VBiO5 (C2/c, monoclinic) ((001) plane strained biaxially by -0.75%) was studied in r²SCAN, where its frequency of the lowest Γ-point optical mode (negative values denote imaginary frequencies) equals 32.01 cm-1, its average high-frequency dielectric constant equals 4.627 and its zero-frequency electronic refractive index (directional average) equals 2.151.

Within GGA-PBEsol, Yb2O2Se (P-3m1, trigonal) (remark: doubtful) is found to have a lattice parameter c of 6.865 Å. In the lab, it shows c = 6.675 Å (single crystal, 100 K, single-crystal X-ray diffraction).

Si (P21/m, monoclinic) was studied in r²SCAN, where its cell volume per atom equals 20.7 Å³ per atom. In the lab, Si (Fd-3m) shows a volume of 20.02 Å³/atom (diffraction).

Na2BaO2 (P-3m1, trigonal) was studied in RPA@r²SCAN, where its E_f equals -1.97 eV atom⁻¹.

LN-type ZnSnO3 (+3% axial strain in the [1-100] direction) was studied in r²SCAN, where its static dielectric constant ε0 equals 16.8.

BaIn4Bi2 (C2/m) was studied in HSE (remark: without LO-TO splitting), where its highest-frequency Γ mode without LO–TO splitting equals 129 cm-1.

Within GGA-PBEsol, MgZr3Cu2NiAl2 (Amm2, orthorhombic) is found to have a frequency of the lowest Γ-point optical mode (negative values denote imaginary frequencies) of 123.3 cm-1, a λep of 0.360 and an electron MFP at room temperature of 3.040 nm.

SrCaAsBr (R3m) was studied in GGA-PBEsol, where its elastic constant C13 equals 19.32 GPa, its elastic constant C33 equals 46.03 GPa, its elastic constant C44 equals 17.56 GPa, its ν (Hill average) equals 0.255, its longitudinal sound velocity vl (polycrystalline) equals 3.825 km s⁻¹ and its polycrystalline transverse sound velocity equals 2.195 km s⁻¹.

CaB2GeO6 (R-3, rhombohedral) was studied in GGA-PBEsol (remark: without LO-TO splitting), where its highest-frequency Γ mode without LO–TO splitting equals 1226 cm-1.

Within GGA-PBEsol, SrSnS2 (R-3m) (remark: doubtful) is found to have an average high-frequency dielectric constant of 8.239 and a zero-frequency electronic refractive index (directional average) of 2.870.

FrRbAg2Te2 (P-3m1, trigonal) (shear strain of +2.25% between the [11-20] and [1-100] directions) was studied in r²SCAN+SOC, where its calculated energy gap equals 0.67 eV.

Mg2OS (Pmmn, orthorhombic) was studied in PBEsol+D3, where its calculated energy gap equals 3.20 eV.

Within r²SCAN, Cd2HgBe2Se5 (R3m) is found to have a frequency of the lowest Γ-point optical mode (negative values denote imaginary frequencies) of 20.29 cm-1.

KAgO2 (Pmmm, orthorhombic) was studied in r²SCAN, where its frequency of the lowest Γ-point optical mode (negative values denote imaginary frequencies) equals 99.91 cm-1.

YScSb2O8 (I-4m2) was studied in GGA-PBEsol, where its cell volume per atom equals 13.7 Å³ per atom.

MgAl2S4 (P-42m, tetragonal) was studied in AM05 (remark: doubtful: it includes the strain energy of another functional's geometry), where its E_f equals -1.08 eV atom⁻¹.

Within DFT-LDA, MnGaSi (P4/nmm) is found to have a calculated energy gap of 0.30 eV.

Within HSE, Mg2Cd5STe6 (R3m, rhombohedral) is found to have a frequency of the lowest Γ-point optical mode (negative values denote imaginary frequencies) of 17.77 cm-1.

Within HSE, Ca4AuCu (I422, tetragonal) ((001) plane strained biaxially by +1%) is found to have a calculated energy gap of 0.00 eV.

Within r²SCAN+D3(BJ)-ATM, ilmenite-type NaNbO3 (R-3, rhombohedral) is found to have an average high-frequency dielectric constant of 3.765, a zero-frequency electronic refractive index (directional average) of 1.940 and a ne − no of -0.385.

Within r²SCAN, EuAgSeF (P4/nmm, tetragonal) (+1% axial strain in the [110] direction) is found to have a cell volume per atom of 19.8 Å³ per atom. Experiment gives unstrained EuAgSeF (P4/nmm) a volume of 19.89 Å³/atom (293 K, diffraction).

Within MACE-MPA-0 (machine-learned potential), Cd3SbClI2 (Pm, monoclinic) is found to have a bulk modulus K of 13 GPa.

Within r²SCAN, YRu2GeP (I4mm, tetragonal) is found to have an electronic density of states near the Fermi level (within about 0.4 eV) of 0.354 states/eV per atom.

Ba2CaSeO6 (Fm-3m) was studied in r²SCAN, where its cell volume per atom equals 13.8 Å³ per atom.

Within DFT-LDA, Mg4Pd6SbAs (C2/m, monoclinic) is found to have an electronic density of states near the Fermi level (within about 0.4 eV) of 0.343 states/eV per atom.

Al3GaSi2O10 (Pnn2, orthorhombic) was studied in r²SCAN, where its E_f equals -3.01 eV atom⁻¹.

ZrVNi2Ge4 (P4mm, tetragonal) was studied in HSE (remark: doubtful), where its E_f equals -0.47 eV atom⁻¹.

Sr2TiPbO6 (Fm-3m, cubic) was studied in r²SCAN, where its static dielectric constant ε0 equals 123.8.

Within GGA-PBEsol, Ga2BAs3 (P3m1, trigonal) (remark: without LO-TO splitting) is found to have a highest-frequency Γ mode without LO–TO splitting of 626 cm-1.

Within HSE, Co2C (Pnnm, orthorhombic) ((001) plane strained biaxially by -1.5%) is found to have a cell volume per atom of 8.5 Å³ per atom. In the lab, unstrained Co2C (Pnnm) shows a volume of 9.38 Å³/atom (diffraction).

Within GGA-PBEsol, In3AlP3Sb (R3m, rhombohedral) is found to have a conduction-band effective mass of 0.07 mₑ.

Pt3Si (Pm-3m, cubic) was studied in HSE, where its cell volume per atom equals 14.5 Å³ per atom.